Simulation summary

Crystal & Space group & System & experiment & Theory & Remark & Result \\
\hline
Ga$_{6}$Se$_{5}$S & P3m1, No. 156 & under uniaxial strain of +0.8% in the [1-100] direction & - & r²SCAN+D3(BJ) & - & calculated minimum direct band gap 1.400 eV \\
GeF$_{4}$ & I-43m, No. 217 & 6 GPa & - & MN12-L & - & calculated minimum direct band gap 6.398 eV \\
CsH$_{2}$I & Pmmn, No. 59 & (001)-plane biaxial strain: +2.4% & - & HISS & - & calculated minimum direct band gap 5.879 eV \\
Sb$_{2}$S$_{2}$Se & R-3m, No. 166 & 1 GPa & Sb2S2Se (alloy, Pnma): band gap 1.42 eV (film, optical transmission) & HSE06+D3 & - & calculated minimum direct band gap 0.863 eV \\
Al$_{2}$BAs$_{3}$ & I-4m2, No. 119 & - & - & LDA & - & calculated minimum direct band gap 0.867 eV \\
Ga$_{4}$PAsSb$_{2}$ & Pmm2, No. 25 & under uniaxial strain of +0.75% in the [010] direction & - & HSE06 & - & calculated minimum direct band gap 0.663 eV; energy relative to the unstrained structure 0.468 meV per atom; σ (uniaxial, tension positive) 0.797 GPa \\
Y$_{4}$O$_{4}$I$_{3}$Br & Cm, No. 8 & - & - & rVV10 & - & calculated minimum direct band gap 3.167 eV \\
magnesium cadmium zinc oxide MgCdZnO$_{3}$ & P3m1, No. 156 & - & - & HSE06 & - & calculated minimum direct band gap 1.857 eV \\
TiSiC2 & R3m & at 6 GPa & - & LDA (VWN) & - & calculated minimum direct band gap 1.330 eV \\
ilmenite-type ZnTiO3 & R-3 & - & band gap 3.1 eV & r²SCAN+D3(BJ)-ATM & - & calculated minimum direct band gap 3.510 eV \\
strontium bismuth hafnium oxide SrBi$_{2}$HfO$_{6}$ & R3, No. 146 & 6 GPa & - & HSE06 & - & calculated minimum direct band gap 4.250 eV \\
magnesium mercury oxide Mg$_{3}$HgO$_{4}$ & Imm2, No. 44 & - & - & RS-DDH & - & calculated minimum direct band gap 3.048 eV \\
yttrium silver telluride YAgTe$_{2}$ & P3m1, No. 156 & - & - & r2SCAN & - & calculated minimum direct band gap 2.009 eV \\
SiC & Imm2, No. 44 & +1.6% biaxial strain in (100), no Poisson relaxation & unstrained SiC (cubic, F-43m): smallest direct gap 6.0 eV (300 K) & GW (G₀W₀@r²SCAN) & - & calculated minimum direct band gap 2.537 eV \\
half-Heusler RuZrTe & - & [111] axis strained by +2.4%, remaining dimensions unchanged & - & LDA & - & calculated minimum direct band gap 1.023 eV \\
Pb3SnS4 & C2/m & - & - & HISS & - & calculated minimum direct band gap 0.631 eV \\
In2Al3As5 & I-4m2 & at 3 GPa & - & PBEsol & - & calculated minimum direct band gap 1.089 eV \\
SnGeSeTe & P21/m & +1% uniaxial strain along [010] & - & LDA & doubtful: the gap is so narrow that the bands may be crossed or inverted & calculated minimum direct band gap 0.209 eV \\
BaPdO3 & C2/m & - & - & HSE06 & - & calculated minimum direct band gap 3.435 eV \\
magnesium lead tin sulfide Mg$_{2}$Pb$_{2}$SnS$_{5}$ & R3m, No. 160 & - & - & HSE06 & - & calculated minimum direct band gap 1.227 eV; direction-averaged hole mass m$_{h}$ (harmonic mean) 0.293 m_e \\
TeSe$_{2}$ & P4$_{1}$2$_{1}$2, No. 92 & - & - & HSE06 & - & calculated minimum direct band gap 1.481 eV \\
magnesium mercury telluride MgHgTe$_{2}$ & Pmn2$_{1}$, No. 31 & - & - & r2SCAN & - & calculated minimum direct band gap 0.812 eV \\
KHg2BSe2S2 & Pmn21 & on the lattice of AgHg2BSe2S2 & - & HSE06 & - & calculated minimum direct band gap 1.561 eV \\
calcium vanadium oxide Ca$_{2}$V$_{2}$O$_{7}$ & P-1, No. 2 & (001)-plane biaxial strain: +1% & unstrained Ca2V2O7 (P-1): band gap 2.67 eV (powder, UV-visible absorption edge) & HSE06 & - & calculated minimum direct band gap 4.545 eV \\
BeCdZn2Se4 & R3m & - & - & DSH+SOC & - & calculated minimum direct band gap 2.435 eV \\
ScSF & Pnma & - & - & AK13 & - & calculated minimum direct band gap 2.965 eV \\
Al$_{4}$Ga$_{4}$TeSe$_{7}$ & P3m1, No. 156 & - & - & HSE06+D3(BJ) & - & calculated minimum direct band gap 1.897 eV; direction-averaged hole mass m$_{h}$ (harmonic mean) 0.279 m_e; isotropic shear modulus μ (Hill approximation) 22.67 GPa; isotropic Young's modulus in the Voigt–Reuss–Hill (VRH) scheme 56.31 GPa; elastic constant C$_{11}$ 102.8 GPa; elastic constant C$_{12}$ 27.57 GPa \\
scandium indium aluminum nitride Sc$_{2}$InAl$_{3}$N$_{6}$ & P-3m1, No. 164 & - & - & r2SCAN & - & calculated minimum direct band gap 2.414 eV \\
NaPdO6Br & P312 & - & - & DD-RSH-CAM & - & calculated minimum direct band gap 4.717 eV \\
indium aluminum oxide InAlO$_{3}$ & Pmn2$_{1}$, No. 31 & - & - & DD-PBE0 & - & calculated minimum direct band gap 4.961 eV \\
K$_{4}$RbCsTe$_{2}$H$_{2}$ & I4/mmm, No. 139 & - & - & PBEsol & - & calculated minimum direct band gap 2.325 eV \\
zinc gallium tin arsenide ZnGa$_{2}$SnAs$_{4}$ & I-42m, No. 121 & in the CdGa$_{2}$SnAs$_{4}$ lattice & - & HSE06 & - & calculated minimum direct band gap 0.592 eV \\